DFT results

crystal  symmetry  case  theory  remark  theoretical band-gap energy [eV]  lab value
dysprosium orthoaluminate  P6$_3$cm, No. 185  -  HSE06  4f levels left out  5.7  -
Si(BO$_3$)Cl  P$\bar{3}$, No. 147  -  HSE06  -  7.5  -
Gd2MgPd2  P4/mbm  -  GGA-PBE  -  0.0  -
ZrVF$_6$  Fm$\bar{3}$m, No. 225  -  HSE06  -  3.2  -
Bi$_2$SeS$_2$  P$\bar{3}$m1, No. 164  -  DD-RSH-CAM with spin-orbit coupling  -  1.0  -
Rb$_2$KBiBr$_6$  I4/m, No. 87  -  DD-RSH-CAM with spin-orbit coupling  -  4.9  -
RbYS2  P4/nmm  -  r2SCAN+rVV10  -  0.7  RbYS2 (R-3m): band gap 4.04 eV (doped, band edge in photoluminescence excitation)
scheelite-type calcium molybdenum oxide  I4$_1$/a, No. 88  -  r2SCANh  -  4.7  band gap 3.87 eV (powder, optical band gap)
CoZnGe$_2$  P4$_2$/mnm, No. 136  -  r²SCAN  -  0.0  -
Tl2Pd3S4  Fddd  -  HSE06  -  1.4  -
Ca$_3$Al$_2$P$_4$  C2/c, No. 15  -  r2SCAN+rVV10  -  1.5  -
Rb$_2$MnCrO$_4$  I$\bar{4}$, No. 82  -  GGA-PBE  -  0.8  -
Cs$_2$KInBi$_2$  Ibam, No. 72  -  GGA-PBE  -  0.2  -
c-sodium tetraselenophosphate  -  start: r²SCAN  GW (G0W0@r2SCAN)  -  3.0  -
scheelite-type rubidium perrhenate  -  -  evGW0  -  7.8  -
MgAl2O4  Cmcm  -  HSE06  -  7.1  -